Computed values

Q: What does MACE-MPA-0 (machine-learned potential) give for Ni1 Pt1 Sn2 Ti2 [R3m]?
A: The elastic constant C44 is 53.00 GPa.

Task: estimate the SevenNet-l3i5 (machine-learned potential) result for ordered Na0.8Li0.2F [R-3m].
Answer: elastic constant C44 29.98 GPa, ν (Hill average) 0.268, aggregate compressional wave velocity V_P 5.517 km s⁻¹, transverse elastic wave velocity in the polycrystal 3.107 km s⁻¹ and Debye characteristic temperature from elastic data 448.9 K

Q: What does GFN1-xTB (tight binding) give for As1 Ga3 In3 P5 [P3m1]?
A: The elastic constant C44 is 20.88 GPa.

Task: estimate the PBEsol result for InAlPSb [P-4m2].
Answer: elastic constant C44 36.78 GPa, ν (Hill average) 0.288, theoretical Vickers hardness (H_v, empirical model) 4.464 GPa, aggregate compressional wave velocity V_P 4.684 km s⁻¹, transverse elastic wave velocity in the polycrystal 2.556 km s⁻¹ and Debye characteristic temperature from elastic data 282.8 K

Task: estimate the PBE result for In4PAsSb2 [P3m1].
Answer: elastic constant C44 18.10 GPa, ν (Hill average) 0.291, theoretical Vickers hardness (H_v, empirical model) 3.146 GPa, aggregate compressional wave velocity V_P 3.698 km s⁻¹, transverse elastic wave velocity in the polycrystal 2.007 km s⁻¹ and Debye characteristic temperature from elastic data 209.0 K

Task: estimate the PBEsol result for Ca1 Lu1 Na3 Se4 [P-43m].
Answer: elastic constant C44 9.72 GPa, ν (Hill average) 0.375, aggregate compressional wave velocity V_P 3.657 km s⁻¹, transverse elastic wave velocity in the polycrystal 1.634 km s⁻¹ and Debye characteristic temperature from elastic data 177.6 K

Experiment gives Mo (Im-3m) a C44 of 110 GPa (bcc, single crystal, 298 K), a Poisson's ratio of 0.31 (polycrystal, arc-cast), a longitudinal speed of sound of 6250 m/s, or 6.25 km/s (298 K), a transverse speed of sound of 3.35 km/s (polycrystal, 295 K) and a Debye temperature of 460 K (calorimetric, low-temperature specific heat).
Q: What does r2SCAN+rVV10 give for body-centered cubic molybdenum?
A: The elastic constant C44 is 111.0 GPa, the ν (Hill average) is 0.295, the aggregate compressional wave velocity V_P is 6.658 km s⁻¹, the transverse elastic wave velocity in the polycrystal is 3.588 km s⁻¹ and the Debye characteristic temperature from elastic data is 477.0 K.

Task: estimate the SevenNet-l3i5+D3(BJ) (machine-learned potential) result for Cd3HgSe2Te2 [P3m1].
Answer: elastic constant C44 9.46 GPa, ν (Hill average) 0.389, aggregate compressional wave velocity V_P 2.979 km s⁻¹, transverse elastic wave velocity in the polycrystal 1.272 km s⁻¹ and Debye characteristic temperature from elastic data 135.0 K

In the lab, unstrained CoAl (Pm-3m) shows a Debye temperature of 630 K (calorimetric, adiabatic low-temperature calorimetry).
Q: What does r2SCAN give for cobalt monoaluminide [Pm-3m] (using the RuAl cell parameters)?
A: The elastic constant C44 is 94.22 GPa, the maximum atom-resolved spin moment is 0.505 μ_B, the aggregate compressional wave velocity V_P is 5.022 km s⁻¹, the transverse elastic wave velocity in the polycrystal is 3.265 km s⁻¹ and the Debye characteristic temperature from elastic data is 450.4 K.

Task: estimate the PET-OMat-S (machine-learned potential) result for YAlN2 [P-6m2].
Answer: elastic constant C44 107.3 GPa

Q: What does MACE-MPA-0 (machine-learned potential) give for Mg1 S2 Sr1 [P4/mmm]?
A: The elastic constant C44 is 30.91 GPa, the ν (Hill average) is 0.236, the aggregate compressional wave velocity V_P is 5.788 km s⁻¹, the transverse elastic wave velocity in the polycrystal is 3.402 km s⁻¹ and the Debye characteristic temperature from elastic data is 392.2 K.

Q: What does GFN1-xTB (tight binding) give for Al3 As2 P1 [P3m1]?
A: The elastic constant C44 is 26.39 GPa.

Q: What does MACE-MPA-0 (machine-learned potential) give for Cd1 Li2 Mn3 O8 [R-3m]?
A: The elastic constant C44 is 24.75 GPa.

Q: What does PET-MAD-S 1.6 (machine-learned potential) give for ordered In0.4Ga0.4Al0.2As [R3m]?
A: The elastic constant C44 is 29.84 GPa.

Q: What does r2SCAN give for B2 ScCd [Pm-3m]?
A: The elastic constant C44 is 63.08 GPa, the ν (Hill average) is 0.283, the aggregate compressional wave velocity V_P is 4.529 km s⁻¹, the transverse elastic wave velocity in the polycrystal is 2.491 km s⁻¹ and the Debye characteristic temperature from elastic data is 295.5 K.

Q: What does Stillinger-Weber (force field) give for ordered Cd0.5Zn0.5Te [P3m1]?
A: The elastic constant C44 is 16.80 GPa.

Q: What does GFN1-xTB (tight binding) give for SnSi5 [P3m1]?
A: The elastic constant C44 is 30.78 GPa.

Q: What does r2SCAN give for Hf2 K1 La1 S6 [P4/mmm] (remark: doubtful: the cell is unstable against strain in DFT)?
A: The elastic constant C44 is 25.77 GPa, the ν (Hill average) is 0.297, the aggregate compressional wave velocity V_P is 5.178 km s⁻¹, the transverse elastic wave velocity in the polycrystal is 2.781 km s⁻¹ and the Debye characteristic temperature from elastic data is 319.6 K.

When Ag (Fm-3m) is measured, the C44 is 45.5 GPa (single crystal, 298 K), the Poisson's ratio is 0.37 (fcc, 298 K), the longitudinal speed of sound is 3600 m/s, or 3.6 km/s (typical value), the transverse speed of sound is 1590 m/s (from measured elastic properties) and the Debye temperature is 225 K (compiled low-temperature limit).
Q: What does r2SCAN give for face-centered cubic metallic silver?
A: The elastic constant C44 is 44.35 GPa, the ν (Hill average) is 0.372, the aggregate compressional wave velocity V_P is 3.706 km s⁻¹, the transverse elastic wave velocity in the polycrystal is 1.674 km s⁻¹ and the Debye characteristic temperature from elastic data is 217.1 K.

When GaP (F-43m) is measured, the Poisson's ratio is 0.31 (single crystal), the longitudinal speed of sound is 6.32 km/s (298 K) and the transverse speed of sound is 3.75 km/s. When GaP (sphalerite, F-43m) is measured, the Vickers hardness is 940 kgf/mm² (50 g load, square pyramid). When GaP (zincblende, F-43m) is measured, the Debye temperature is 445 K.
Q: What does PET-OMat-S (machine-learned potential) give for wurtzite gallium monophosphide [P63mc]?
A: The elastic constant C44 is 39.48 GPa, the ν (Hill average) is 0.245, the theoretical Vickers hardness (H_v, empirical model) is 7.137 GPa, the aggregate compressional wave velocity V_P is 5.914 km s⁻¹, the transverse elastic wave velocity in the polycrystal is 3.438 km s⁻¹ and the Debye characteristic temperature from elastic data is 412.2 K.

Q: What does PET-OMat-S (machine-learned potential) give for As1 Hg1 Se2 [R-3m]?
A: The elastic constant C44 is 5.69 GPa, the ν (Hill average) is 0.395, the aggregate compressional wave velocity V_P is 3.010 km s⁻¹, the transverse elastic wave velocity in the polycrystal is 1.255 km s⁻¹ and the Debye characteristic temperature from elastic data is 146.8 K.

Task: estimate the PET-OMat-S (machine-learned potential) result for ordered AlP0.25As0.75 [I-42m].
Answer: elastic constant C44 52.79 GPa

Task: estimate the MACE-MPA-0 (machine-learned potential) result for WTaCo6 [P-6m2].
Answer: elastic constant C44 90.22 GPa

Task: estimate the MACE-MPA-0 (machine-learned potential) result for Ag1 Al2 Ni1 Ru1 [I4mm].
Answer: elastic constant C44 67.88 GPa and ν (Hill average) 0.334

Task: estimate the MACE-MPA-0 (machine-learned potential) result for In1 La1 O1 Te1 [R3m].
Answer: elastic constant C44 14.37 GPa, ν (Hill average) 0.339, aggregate compressional wave velocity V_P 3.605 km s⁻¹, transverse elastic wave velocity in the polycrystal 1.778 km s⁻¹ and Debye characteristic temperature from elastic data 198.0 K

Q: What does MACE-MPA-0 (machine-learned potential) give for ordered NiSe0.25Te0.75 [P-6m2]?
A: The elastic constant C44 is 19.89 GPa, the ν (Hill average) is 0.379, the aggregate compressional wave velocity V_P is 4.083 km s⁻¹, the transverse elastic wave velocity in the polycrystal is 1.803 km s⁻¹ and the Debye characteristic temperature from elastic data is 231.3 K.

Task: estimate the SevenNet-0 (machine-learned potential) result for Hf1 N2 Nb1 [P-3m1].
Answer: elastic constant C44 119.6 GPa, ν (Hill average) 0.345, aggregate compressional wave velocity V_P 6.309 km s⁻¹, transverse elastic wave velocity in the polycrystal 3.068 km s⁻¹ and Debye characteristic temperature from elastic data 456.7 K

Q: What does PBE give for Ge1 Rh3 [Pm-3m]?
A: The elastic constant C44 is 100.5 GPa, the ν (Hill average) is 0.377, the aggregate compressional wave velocity V_P is 5.128 km s⁻¹, the transverse elastic wave velocity in the polycrystal is 2.282 km s⁻¹ and the Debye characteristic temperature from elastic data is 315.8 K.

Q: What does GFN1-xTB (tight binding) give for Al1 In2 P3 [P3m1]?
A: The elastic constant C44 is 24.43 GPa, the ν (Hill average) is 0.323, the theoretical Vickers hardness (H_v, empirical model) is 4.120 GPa, the aggregate compressional wave velocity V_P is 5.155 km s⁻¹, the transverse elastic wave velocity in the polycrystal is 2.635 km s⁻¹ and the Debye characteristic temperature from elastic data is 302.1 K.

Q: What does MACE-MPA-0+D3(BJ) (machine-learned potential) give for La2 O6 Si1 Zn1 [P4/mmm]?
A: The elastic constant C44 is 76.78 GPa, the ν (Hill average) is 0.284, the aggregate compressional wave velocity V_P is 6.707 km s⁻¹, the transverse elastic wave velocity in the polycrystal is 3.685 km s⁻¹ and the Debye characteristic temperature from elastic data is 545.2 K.

Task: estimate the PET-MAD-S 1.6 (machine-learned potential) result for PbMgSeTe [R3m].
Answer: elastic constant C44 26.00 GPa, ν (Hill average) 0.280, aggregate compressional wave velocity V_P 3.440 km s⁻¹, transverse elastic wave velocity in the polycrystal 1.901 km s⁻¹ and Debye characteristic temperature from elastic data 208.3 K

Q: What does PBEsol give for ordered Mg0.5Zn0.5Sc2O4 [F-43m]?
A: The elastic constant C44 is 91.12 GPa.